DFT results

| crystal | space group | case | method | remark | result | expt. |
|---|---|---|---|---|---|---|
| hexagonal Ga3Co2Ta3 | P-62m, no. 189 | - | WC | - | density of states within about 0.2 eV of the Fermi energy 0.862 states/eV per atom | - |
| VPt | P4/nmm | on the lattice of VNi | PBEsol | - | density of states within about 0.2 eV of the Fermi energy 0.723 states/eV per atom; average band velocity magnitude at E_F 3.660 10⁵ m/s | - |
| Ba2In5Al3 | P-4m2 | at 0.5 GPa | mTASK | doubtful | density of states within about 0.2 eV of the Fermi energy 0.226 states/eV per atom | - |
| monoclinic NbHfSe2Te2 | C2/m, no. 12 | - | rev-vdW-DF2 | - | density of states within about 0.2 eV of the Fermi energy 0.501 states/eV per atom | - |
| NiAg2CuSn4 | C2/m | - | PBEsol | - | density of states within about 0.2 eV of the Fermi energy 0.353 states/eV per atom; VRH shear modulus G 35.26 GPa; polycrystalline Young's modulus (Hill) 93.34 GPa; VRH Poisson's ratio 0.324; polycrystalline longitudinal sound velocity 3.984 km/s; S-wave velocity of the polycrystalline material 2.034 km/s | - |
| trigonal NbTa5 | P-3m1, no. 164 | uniaxially strained by +1.5% along [0001] | vdW-DF3-opt1 | - | density of states within about 0.2 eV of the Fermi energy 1.343 states/eV per atom | - |
| MgAu2Al | Fm-3m | - | HSE06 | - | density of states within about 0.2 eV of the Fermi energy 0.211 states/eV per atom | - |
| rhombohedral Pd2Se3 | R-3, no. 148 | - | LDA | - | density of states within about 0.2 eV of the Fermi energy 0.532 states/eV per atom | - |
| tetragonal cesium superoxide | - | +2.4% biaxial strain parallel to (001) | PBEsol | doubtful: the average over energy may be far from the value at the Fermi level itself, and can even change the other way | density of states within about 0.2 eV of the Fermi energy 2.216 states/eV per atom | - |
| YbMnIn5 | P4/mmm | - | PBEsol | doubtful: two programs disagree under PBEsol | density of states within about 0.2 eV of the Fermi energy 0.481 states/eV per atom | - |
| tetragonal Zn3Cr | I4/mmm, no. 139 | - | r²SCAN+rVV10 | - | density of states within about 0.2 eV of the Fermi energy 0.417 states/eV per atom; DOS spin polarization near E_F -16.25 %; highest spin magnetic moment among all atomic sites 3.484 μ_B | - |
| cubic ZnPd2Ag | Fm-3m, no. 225 | - | optB88-vdW | - | density of states within about 0.2 eV of the Fermi energy 0.220 states/eV per atom | - |
| cubic Fe3Ge | Fm-3m, no. 225 | - | SCAN+rVV10 | - | density of states within about 0.2 eV of the Fermi energy 0.756 states/eV per atom; average band velocity magnitude at E_F 3.690 10⁵ m/s; DOS spin polarization near E_F -46.21 %; highest spin magnetic moment among all atomic sites 2.572 μ_B | Fe3Ge (Pm-3m): ordered moment 2.2 μB (for Fe, magnetization and Mossbauer spectroscopy) |
| HfNiGe2 | Pmn21 | +3% biaxial strain in the (100) plane, other dimensions held | PBEsol | - | density of states within about 0.2 eV of the Fermi energy 0.426 states/eV per atom; strain energy 20.64 meV per atom; mean biaxial stress (tension positive) 6.755 GPa | - |
| hexagonal Sn2ZnNiU2 | P-6m2, no. 187 | +1% biaxial strain parallel to (0001) | r2SCAN | - | density of states within about 0.2 eV of the Fermi energy 0.803 states/eV per atom; DOS spin polarization near E_F 40.02 %; highest spin magnetic moment among all atomic sites 2.885 μ_B; strain energy 1.749 meV per atom; mean biaxial stress (tension positive) 1.556 GPa | - |
| tetragonal InRh2V2 | I4/mmm, no. 139 | in the unit cell of Ta2Rh2In | LDA | - | density of states within about 0.2 eV of the Fermi energy 0.999 states/eV per atom | - |
| rhombohedral PtCo2Fe5 | R3m, no. 160 | - | r2SCAN | - | density of states within about 0.2 eV of the Fermi energy 0.559 states/eV per atom; DOS spin polarization near E_F -51.05 %; highest spin magnetic moment among all atomic sites 3.085 μ_B | - |
| monoclinic Al6NiTi | C2/m, no. 12 | under an applied pressure of 10 GPa | r2SCAN | - | density of states within about 0.2 eV of the Fermi energy 0.363 states/eV per atom | - |
| Mn2Hf2CSi2 | I4/mmm | - | r2SCAN | - | density of states within about 0.2 eV of the Fermi energy 0.500 states/eV per atom; DOS spin polarization near E_F -6.78 %; highest spin magnetic moment among all atomic sites 1.304 μ_B | - |
| SnS | P63/mmc | - | mBEEF | - | density of states within about 0.2 eV of the Fermi energy 0.096 states/eV per atom; energy relative to the Imm2 phase 120.8 meV per atom | - |
| hexagonal Ti2S | P63/mmc, no. 194 | - | WC | - | density of states within about 0.2 eV of the Fermi energy 0.729 states/eV per atom | - |
| WNb6 | C2/m | - | r2SCAN | - | density of states within about 0.2 eV of the Fermi energy 1.258 states/eV per atom | - |
| trigonal In2CuAu3 | P3m1, no. 156 | - | optB88-vdW | - | density of states within about 0.2 eV of the Fermi energy 0.325 states/eV per atom | - |
| NpN | P63mc | - | LDA | - | density of states within about 0.2 eV of the Fermi energy 2.371 states/eV per atom; average band velocity magnitude at E_F 0.546 10⁵ m/s; DOS spin polarization near E_F 94.39 %; VRH shear modulus G 17.68 GPa; polycrystalline Young's modulus (Hill) 51.01 GPa; highest spin magnetic moment among all atomic sites 2.803 μ_B | NpN (Fm-3m): ordered moment 1.4 μB (for Np) |
| fcc iron | - | uniaxially strained by -1.5% along [110] | PBEsol | - | density of states within about 0.2 eV of the Fermi energy 1.599 states/eV per atom; average band velocity magnitude at E_F 3.792 10⁵ m/s; DOS spin polarization near E_F -7.56 %; highest spin magnetic moment among all atomic sites 0.361 μ_B; strain energy 3.916 meV per atom; uniaxial stress (+ tensile, − compressive) -8.080 GPa | unstrained Fe (γ (fcc), Fm-3m): ordered moment 0.7 μB (for Fe, approximate, metastable γ-Fe at low temperature) |
| orthorhombic Sn2Y | Cmcm, no. 63 | +2.4% biaxial (001) strain at constant perpendicular cell length | LDA | - | density of states within about 0.2 eV of the Fermi energy 0.458 states/eV per atom; strain energy 13.12 meV per atom; mean biaxial stress (tension positive) 3.330 GPa | - |
| cubic InTe (indium monotelluride) | Fm-3m, no. 225 | under an applied pressure of 1.5 GPa | LDA | - | density of states within about 0.2 eV of the Fermi energy 0.417 states/eV per atom; average band velocity magnitude at E_F 11.10 10⁵ m/s | - |
| monoclinic SnCo | C2/m, no. 12 | - | r²SCAN+rVV10 | - | density of states within about 0.2 eV of the Fermi energy 0.695 states/eV per atom | - |
| tetragonal SnIn6Ag | P4/mmm, no. 123 | - | r²SCAN+SOC | - | density of states within about 0.2 eV of the Fermi energy 0.397 states/eV per atom | - |
| Co2Pb3 | P-3m1 | - | PBEsol+SOC | - | density of states within about 0.2 eV of the Fermi energy 0.889 states/eV per atom; highest spin magnetic moment among all atomic sites 0.704 μ_B; largest magnitude of the atomic orbital moment μ_L 0.098 μ_B | - |
| Nb5Pb | Cmmm | +1% biaxial strain in the (010) plane | AM05 | - | density of states within about 0.2 eV of the Fermi energy 0.872 states/eV per atom | - |
| orthorhombic WVZr | Imma, no. 74 | - | LDA | - | density of states within about 0.2 eV of the Fermi energy 1.197 states/eV per atom | - |